Within r2SCAN+D3(BJ)+SOC, FrKNaBi (P-3m1) is found to have a volume of 44.1 Å³/atom.
Zr4N4BrClI2 (Ama2) was studied in HSE06+D3, where its volume equals 23.2 Å³/atom.
PdSiSe (Pca21) was studied in PET-MAD-S 1.6 (machine-learned potential), where its volume equals 18.0 Å³/atom.
Within PET-OMat-S (machine-learned potential), Ta$_{2}$Pb (I4/mmm) is found to have a volume of 20.2 Å³/atom.
Within PET-MAD-S 1.6 (machine-learned potential), Y3ScPt4Ag4 (Cm) (+3.6% uniaxial strain along [100]) is found to have a volume of 19.9 Å³/atom.
Measurements on unstrained InNbO4 (P2/c) find a volume of 11.96 Å³/atom (diffraction). InNbO$_{4}$ (P2/c) (-0.8% [100] uniaxial strain) was studied in r2SCAN meta-GGA, where its volume equals 12.1 Å³/atom.
When unstrained HgS (F-43m) is measured, the volume is 25.05 Å³/atom (diffraction). Within WC, metacinnabar (HgS) (-2.4% [111] uniaxial strain) is found to have a volume of 25.5 Å³/atom.
MgRhF6 (P-3) was studied in r2SCAN meta-GGA, where its volume equals 12.0 Å³/atom.
In the lab, KTaO3 (Pm-3m) shows a volume of 12.69 Å³/atom (298 K, diffraction). KTaO$_{3}$ (Pm$\bar{3}$m) (initial space group P4mm) was studied in WC, where its volume equals 12.7 Å³/atom.
Experiment gives unstrained TaC (Fm-3m) a volume of 11.04 Å³/atom (diffraction). rock-salt TaC (Fm-3m) (-0.8% uniaxial strain along [110]) was studied in BLYP, where its volume equals 11.6 Å³/atom.
Ti$_{2}$GaC MAX phase (-1.2% [0001] uniaxial strain) was studied in PET-OMAD-S (machine-learned potential), where its volume equals 13.2 Å³/atom.
Ga$_{7}$AlTe$_{2}$Se$_{6}$ (P3m1) (P = 2 GPa) was studied in PET-MAD-S 1.6+D3(BJ) (machine-learned potential), where its volume equals 24.4 Å³/atom.